DFT results

WC run on NiRh2MgC (P4/mmm) finished: near-Fermi-level density of states (DOS, window half-width ≈ 0.2 eV) = 0.278 states/eV per atom
HISS run on In3Ir2Sc3 (P-62m), lattice fixed to that of Ti3Ir2In3 finished: near-Fermi-level density of states (DOS, window half-width ≈ 0.2 eV) = 0.528 states/eV per atom
MS1 run on InCuPdHf (F-43m) finished: near-Fermi-level density of states (DOS, window half-width ≈ 0.2 eV) = 0.368 states/eV per atom, average band velocity magnitude at EF = 5.398 10⁵ m/s
GGA-PBEsol run on CoNiCu (P4mm) finished: near-Fermi-level density of states (DOS, window half-width ≈ 0.2 eV) = 1.061 states/eV per atom, spin polarization near EF = -64.44 %, polycrystalline shear modulus in the Voigt-Reuss-Hill approximation = 88.53 GPa, VRH-averaged elastic modulus E = 232.8 GPa, C11 = 366.7 GPa, C12 = 102.4 GPa
AM05 run on Ni2AuPtSi2 (P3m1) finished: near-Fermi-level density of states (DOS, window half-width ≈ 0.2 eV) = 0.367 states/eV per atom
HSE06 hybrid DFT run on InScN (R-3m) finished: near-Fermi-level density of states (DOS, window half-width ≈ 0.2 eV) = 0.262 states/eV per atom
DFT-LDA run on TiVI6 (P-31m) (remark: not the ground state) finished: near-Fermi-level density of states (DOS, window half-width ≈ 0.2 eV) = 0.833 states/eV per atom, spin polarization near EF = 70.00 %, largest local magnetic moment (spin contribution) = 2.028 μ_B
HSE03 run on Nb4TiTaSi4 (P4/m) finished: near-Fermi-level density of states (DOS, window half-width ≈ 0.2 eV) = 0.435 states/eV per atom
GGA-PBEsol run on B20 MnSi (P213), +1.5% biaxial strain in the (001) plane finished: near-Fermi-level density of states (DOS, window half-width ≈ 0.2 eV) = 0.671 states/eV per atom, spin polarization near EF = -41.73 %, largest local magnetic moment (spin contribution) = 0.977 μ_B, strain energy = 7.133 meV atom⁻¹, average of the two in-plane principal stresses (tension taken as positive) = 6.698 GPa [experiment: unstrained MnSi (cubic B20, P213): ordered moment = 0.4 μB (for Mn, 0 K)]
LDA (VWN) run on Fe2CdSiP (I4mm) (remark: doubtful: the average over energy may be far from the value at the Fermi level itself, and can even change the other way) finished: near-Fermi-level density of states (DOS, window half-width ≈ 0.2 eV) = 0.812 states/eV per atom
HISS run on Y4OS3 (Cmmm) finished: near-Fermi-level density of states (DOS, window half-width ≈ 0.2 eV) = 0.283 states/eV per atom
WC run on Sr2RuGa (R3m) finished: near-Fermi-level density of states (DOS, window half-width ≈ 0.2 eV) = 0.821 states/eV per atom, average band velocity magnitude at EF = 3.613 10⁵ m/s
rev-vdW-DF2 run on ordered Ti2P0.5As0.5Bi (P2/m) finished: near-Fermi-level density of states (DOS, window half-width ≈ 0.2 eV) = 0.682 states/eV per atom
rVV10 run on TiWMo2Si4 (Pmm2) finished: near-Fermi-level density of states (DOS, window half-width ≈ 0.2 eV) = 0.484 states/eV per atom
GGA-PBEsol run on L11 PdPt (R-3m) finished: near-Fermi-level density of states (DOS, window half-width ≈ 0.2 eV) = 1.882 states/eV per atom, average band velocity magnitude at EF = 3.528 10⁵ m/s, orientationally averaged unscreened plasma frequency = 7.746 eV, ħω_p,ab = 7.939 eV, free-carrier plasma energy in the c direction = 7.344 eV, ρ0λ averaged over transport directions = 4.145 10⁻¹⁶ Ω m²
r2SCAN meta-GGA run on LaBa2S3 (P-3m1), lattice fixed to that of Ca2LaS3 finished: near-Fermi-level density of states (DOS, window half-width ≈ 0.2 eV) = 0.250 states/eV per atom
r2SCAN meta-GGA run on KGeO3 (P4mm) finished: near-Fermi-level density of states (DOS, window half-width ≈ 0.2 eV) = 1.028 states/eV per atom, orientationally averaged unscreened plasma frequency = 2.579 eV, ħω_p,ab = 3.147 eV, free-carrier plasma energy in the c direction = 0.376 eV, ρ0λ averaged over transport directions = 20.77 10⁻¹⁶ Ω m², ρλ figure of merit for basal-plane transport = 14.68 10⁻¹⁶ Ω m²
revTPSS run on IrRuMoO6 (P3m1), (0001)-plane biaxial strain: +1%, cell clamped out of plane finished: near-Fermi-level density of states (DOS, window half-width ≈ 0.2 eV) = 0.257 states/eV per atom, spin polarization near EF = 0.10 %, largest local magnetic moment (spin contribution) = 1.657 μ_B
HSE06 hybrid DFT run on BiScS2 (C2/c), uniaxial strain ∥ [010]: -1.6% finished: near-Fermi-level density of states (DOS, window half-width ≈ 0.2 eV) = 0.123 states/eV per atom, uniaxial normal stress (compression negative) = -1.426 GPa
LAK run on PtCa4 (Pm-3m) finished: near-Fermi-level density of states (DOS, window half-width ≈ 0.2 eV) = 0.610 states/eV per atom
GGA-PBEsol run on TaRu5Al4 (P4/mmm) finished: near-Fermi-level density of states (DOS, window half-width ≈ 0.2 eV) = 0.585 states/eV per atom, polycrystalline shear modulus in the Voigt-Reuss-Hill approximation = 117.3 GPa, VRH-averaged elastic modulus E = 300.2 GPa, C11 = 374.6 GPa, C12 = 156.1 GPa, C13 = 153.2 GPa
r2SCAN meta-GGA run on CuIrW (P4/nmm), lattice fixed to that of RuIrCu finished: near-Fermi-level density of states (DOS, window half-width ≈ 0.2 eV) = 0.617 states/eV per atom, orientationally averaged unscreened plasma frequency = 6.175 eV, ħω_p,ab = 6.883 eV, free-carrier plasma energy in the c direction = 4.432 eV, ρ0λ averaged over transport directions = 7.558 10⁻¹⁶ Ω m², ρλ figure of merit for basal-plane transport = 6.041 10⁻¹⁶ Ω m²
r²SCAN+SOC run on SrAg2Sn2 (I4/mmm) finished: near-Fermi-level density of states (DOS, window half-width ≈ 0.2 eV) = 0.326 states/eV per atom
WC run on Ru2LaGe2 (I4/mmm) finished: near-Fermi-level density of states (DOS, window half-width ≈ 0.2 eV) = 0.448 states/eV per atom